First-principles data

Task: estimate the DFT (PBEsol) result for CaIrSi3 [I4mm, no. 107] (remark: without LO-TO splitting).
Answer: ω_max(Γ) 391 1/cm

Q: What does DFT (PBEsol) give for ordered Zr0.5Hf0.5C [P4/mmm, no. 123] (remark: without LO-TO splitting)?
A: The ω_max(Γ) is 563 1/cm.

Task: estimate the DFT (r2SCAN) result for TaNbN [P3m1, no. 156] (remark: without LO-TO splitting).
Answer: ω_max(Γ) 543 1/cm

Task: estimate the DFT (PBEsol) result for VO [Pm-3m] (remark: without LO-TO splitting).
Answer: ω_max(Γ) 562 1/cm

Q: What does DFT (PBEsol) give for anatase titanium dioxide [I4_1/amd, no. 141] (remark: without LO-TO splitting)?
A: The ω_max(Γ) is 622 1/cm.
In the lab, TiO2 (I41/amd) shows a highest zone-centre phonon of 639 cm⁻¹ (anatase, powder, Raman).

Q: What does DFT (r2SCAN) give for rock-salt titanium carbide [Fm-3m, no. 225] (remark: without LO-TO splitting)?
A: The ω_max(Γ) is 510 1/cm.

Q: What does DFT (r2SCAN) give for TaWTi2 [F-43m, no. 216] (in the unit cell of TaWMo2) (remark: doubtful; without LO-TO splitting)?
A: The ω_max(Γ) is 269 1/cm.

Task: estimate the SevenNet-0 (machine-learned potential) result for RuCoNiAl3 [P4mm] (remark: without LO-TO splitting).
Answer: ω_max(Γ) 356 1/cm

Q: What does DFT (PBEsol) give for L21 ScPd2Al (in the unit cell of ScPd2Ga) (remark: without LO-TO splitting)?
A: The ω_max(Γ) is 274 1/cm.

Task: estimate the DFT (PBEsol) result for ordered Cd0.5Hg0.5S0.5Se0.5 [P3m1, no. 156] (remark: without LO-TO splitting).
Answer: ω_max(Γ) 250 1/cm

Task: estimate the PET-OMAD-S (machine-learned potential) result for ε-TiH2 [I4/mmm] (at 6 GPa) (remark: without LO-TO splitting).
Answer: ω_max(Γ) 1383 1/cm

Task: estimate the SevenNet-l3i5 (machine-learned potential) result for Cu2RhPt [I4/mmm, no. 139] (remark: doubtful: it relaxed to a cell whose proportions differ from the given one's by over 8%; without LO-TO splitting).
Answer: ω_max(Γ) 197 1/cm

Q: What does DFT (PBEsol) give for TiNi2Sn [Fm-3m] (at 8 GPa) (remark: without LO-TO splitting)?
A: The ω_max(Γ) is 236 1/cm.

Task: estimate the DFT (PBEsol) result for ordered Al0.5Sc0.25In0.25N [R-3m, no. 166] (remark: without LO-TO splitting).
Answer: ω_max(Γ) 719 1/cm

Q: What does PBE+D3 give for CsCl-type LiHg [Pm-3m, no. 221] (remark: without LO-TO splitting)?
A: The ω_max(Γ) is 248 1/cm.

Q: What does SevenNet-l3i5+D3(BJ) (machine-learned potential) give for ScGaAl2N4 [P4mm] (remark: without LO-TO splitting)?
A: The ω_max(Γ) is 784 1/cm.

Task: estimate the DFT (PBEsol) result for wurtzite AlN [P63mc] (remark: without LO-TO splitting).
Answer: ω_max(Γ) 716 1/cm
Measurements on AlN (F-43m) find a highest zone-centre phonon of 646 cm⁻¹ (film, infrared spectroscopic ellipsometry).

Task: estimate the DFT (PBEsol) result for D022 titanium trialuminide (remark: without LO-TO splitting).
Answer: ω_max(Γ) 350 1/cm

Task: estimate the WC result for rock-salt scandium nitride [Fm-3m, no. 225] (+1.5% biaxial strain parallel to (001)) (remark: without LO-TO splitting).
Answer: ω_max(Γ) 336 1/cm
In the lab, ScN (Fm-3m) shows a highest zone-centre phonon of 340.7 cm⁻¹ (film, spectroscopic ellipsometry).

Q: What does DFT (PBEsol) give for In4P3Bi [P-43m] (remark: without LO-TO splitting)?
A: The ω_max(Γ) is 287 1/cm.

Q: What does DFT (PBEsol) give for matlockite-type PbFBr (remark: without LO-TO splitting)?
A: The ω_max(Γ) is 262 1/cm.

Task: estimate the PET-OMat-S (machine-learned potential) result for hcp silver [P6_3/mmc, no. 194] (under an applied pressure of 1.5 GPa) (remark: without LO-TO splitting).
Answer: ω_max(Γ) 163 1/cm

Q: What does DFT (PBEsol) give for ScInAlN3 [P3m1, no. 156] (remark: without LO-TO splitting)?
A: The ω_max(Γ) is 663 1/cm.

Task: estimate the DFT (PBEsol) result for ordered Sc0.5Ga0.5N [R-3m, no. 166] (remark: without LO-TO splitting).
Answer: ω_max(Γ) 638 1/cm